Simulation summary

With DFT-PBEsol, we obtain for Al3P2Sb [P3m1] a mean atomic volume of 23 Å^3/atom. Calculations on ZrRuIr6 [P4/mmm] with hybrid DFT (HSE06) yield a ΔEf of -0.4 eV per atom. In experiments on unstrained La2O3 (P-3m1), the highest zone-centre phonon is 408 cm⁻¹ (single crystal, Raman spectroscopy). With DFT-PBEsol, we obtain for hexagonal La2O3 [P-3m1] (+1.2% shear strain between [0001] and [11-20]) (remark: without LO-TO splitting) an ω_max(Γ) of 439 1/cm. Calculations on MnCo3Se4 [P-43m] with DFT-PBEsol yield an elastic modulus C44 of 12.20 GPa, a maximum local spin moment of 1.352 μB, a Hill-averaged Poisson ratio of 0.368, a vL (polycrystal) of 3.586 km s⁻¹, an aggregate shear-wave velocity VS of 1.637 km s⁻¹ and a Debye temperature from elastic constants of 211.7 K. Calculations on Na2AgAs [Cmcm] (at the lattice parameters of Na2AgSb) with hybrid DFT (HSE06) yield a computed band gap Eg of 1.0 eV. With HSE06+D3(BJ), we obtain for TiMoS4 [R3m] (-2.4% uniaxial deformation along [1-100], cell otherwise fixed) a density of electronic states g(E) within roughly 0.2 eV on either side of the Fermi level of 0.121 states/eV per atom, a strain energy Es of 7.041 meV per atom and a stress along the uniaxial loading direction (positive for tension) of -5.609 GPa. With PET-OMat-S (machine-learned potential), we obtain for Ba4Pd4Te3Se [Imm2] (+3% biaxial strain in the (010) plane, other dimensions held) (remark: without LO-TO splitting) an ω_max(Γ) of 123 1/cm. Calculations on CsRbNaAlH6 [F-43m] (biaxially strained by +1% in the (001) plane, cell otherwise fixed) with DFT (r2SCAN) yield a strain energy Es of 0.556 meV per atom and a ⟨σ∥⟩ (tension positive) of 0.578 GPa. Calculations on In4N2PAs [I-4] (+3% biaxial strain in the (001) plane) with vdW-DF2 (remark: without LO-TO splitting) yield an ω_max(Γ) of 408 1/cm. With DFT (r2SCAN), we obtain for Fr3HBrCl [C2/m] an average distance d_avg from Cl to the 6 nearest atoms of 3.595 angstrom and an average distance d_avg from Br to the 6 nearest atoms of 3.663 angstrom. With DFT (r2SCAN), we obtain for Al4N3P [P-43m] (under 8 GPa) (remark: without LO-TO splitting) an ω_max(Γ) of 620 1/cm. Calculations on Ni2In-type MnCoGe (+3% [11-20] uniaxial strain) with hybrid DFT (HSE06) (remark: without LO-TO splitting) yield an ω_max(Γ) of 272 1/cm. With revTPSS, we obtain for CaLaPdAg [F-43m] a ΔEf of -0.4 eV per atom. Calculations on Sr3Sc2O5Te [P4/mmm] with SevenNet-l3i5 (machine-learned potential) yield a compression modulus of 80 GPa. Calculations on Ba2AuCu [R3m] (-1.2% [1-100] uniaxial strain) with DFT-PBEsol yield a wavenumber of the lowest-lying optical phonon at the Brillouin zone centre (negative if imaginary) of 47.60 1/cm. With DFT-PBEsol, we obtain for Mg2HfO4 [Fd-3m] (under 12 GPa) (remark: without LO-TO splitting) an ω_max(Γ) of 834 1/cm. Calculations on LiTiPdAl [F-43m] with AM05 yield a ΔEf of -0.6 eV per atom. With hybrid DFT (HSE06), we obtain for MgGa2Zn2 [I4/mmm] a mean atomic volume of 18 Å^3/atom. With MACE-MPA-0 (machine-learned potential), we obtain for MnFe2Co3 [P4/mmm] (+2.4% biaxial strain in the (110) plane, other dimensions held) a strain energy Es of 19.45 meV per atom and a ⟨σ∥⟩ (tension positive) of 10.41 GPa. Calculations on Co2Ge2STe3 [R3m] with optB88-vdW yield a computed band gap Eg of 0.0 eV. With DFT (r2SCAN), we obtain for TiNb2Cr [P4/mmm] (at the lattice parameters of TiV2Cr) (remark: without LO-TO splitting) an ω_max(Γ) of 339 1/cm. Experimentally, YNbO4 (C2/c) has a volume of 12.22 Å³/atom (diffraction). With hybrid DFT (HSE06), we obtain for yttrium orthoniobate [P2/c] a mean atomic volume of 12 Å^3/atom. Calculations on HgP2 [Pna2_1] with r²SCAN+D4+SOC yield a mean atomic volume of 22 Å^3/atom. With hybrid DFT (HSE06), we obtain for WAl2 [Cmcm] (at 6 GPa) a mean atomic volume of 14 Å^3/atom. Calculations on Ca2LaTaO6 [R-3] (under 10 GPa) with OFR2 yield a mean atomic volume of 13 Å^3/atom. Calculations on HfZrCS [P-6m2] with PET-OMAD-S (machine-learned potential) yield a wavenumber of the lowest-lying optical phonon at the Brillouin zone centre (negative if imaginary) of 82.10 1/cm. Calculations on AgCdI3 [C2/m] with SevenNet-0+D3(BJ) (machine-learned potential) yield a mean atomic volume of 34 Å^3/atom. When MnPt3 (Pm-3m) is measured, the saturation moment per atom is 1.01 μB (Cu3Au type, 0 K, ordered state). Calculations on Cu3Au-type MnPt3 with DFT (r2SCAN) yield a total magnetic moment per atom of 1.2 μB/atom. Calculations on RbHgInF6 [P312] (at the lattice parameters of RbHgScF6) with DFT (r2SCAN) (remark: without LO-TO splitting) yield an ω_max(Γ) of 476 1/cm. With HSE06+D3(BJ), we obtain for Ti2SiAsTe2 [P-4m2] an elastic modulus C33 of 66.18 GPa, an elastic modulus C44 of 48.71 GPa and a Hill-averaged Poisson ratio of 0.201. Calculations on K2PBr5 [C2] with r²SCAN+D3(BJ) yield a mean electronic dielectric constant ε∞ of 2.906 and an isotropically averaged refractive index n(λ → ∞) of 1.705. With DFT (LDA), we obtain for Cd2Zn2SeTe3 [R3m] a mean atomic volume of 29 Å^3/atom.